HfSn3Se8 (P2/m), Te substituting for Se (site 3 of 4), 1 in 16
functional: PBE
density of states N(E) averaged over approximately EF ± 0.4 eV: 0.183 states/eV per atom

ScZnInO4 (R3m), (11-20) surface, 8.6 Å film
functional: MACE-MPA-0 (machine-learned potential)
E_surf: 1.00 J m-2

Sc5InN6 (C2/m)
functional: SevenNet-l3i5 (machine-learned potential)
heat of formation: -1.57 eV/atom

Cd5S4Se (R3m), (11-20) surface, 6.2 Å film
functional: r2SCAN
E_surf: 0.47 J m-2

(001) SnGeO4 surface (P21/c), 10.3 Å thin film
functional: MACE-MPA-0+D3(BJ) (machine-learned potential)
E_surf: 1.60 J m-2

SnSiO4 (P-421m)
functional: HSE06@PBE
calculated Eg: 3.92 eV

CdMgHg2STe3 (Pm)
functional: PBEsol
remark: doubtful: it includes the strain energy of another functional's geometry
mixing enthalpy with respect to Pmm2 CdHg3STe3 and Pmm2 CdMg3STe3: 13.69 meV/atom

VSi3C4 (P3m1), B substitutional on C (site 4 of 4), 1 in every 16 substituted
functional: PBE
substitution energy E_sub: 1.65 eV

Al2AsSb (P-4m2), neutral Sb on the As site, 32-atom supercell, elemental reference states
functional: PBE+D3(BJ)
remark: doubtful: it includes the strain energy of another functional's geometry
formation enthalpy: 0.50 eV

TaNbSn4Se12, two-dimensional crystal
functional: PBE
density of states N(E) averaged over approximately EF ± 0.4 eV: 0.283 states/eV per atom

Al3InP2Sb2 (P1), neutral missing P atom (next to 2 Al and 2 In), cell size N_atoms = 32
functional: PBE
remark: doubtful
total magnetization of the cell: 0.319 Bohr magnetons
largest local magnetic moment (spin contribution): 0.021 Bohr magnetons

(10-10) 2H-CuGaO2 surface (P63/mmc), 10.2 Å thin film
functional: B3LYP+D4
calculated minimum vertical band gap: 3.189 eV
expt.: CuGaO2 (Pna21): optical gap 1.47 eV (at an unstated temperature, by diffuse reflectance, on a powder)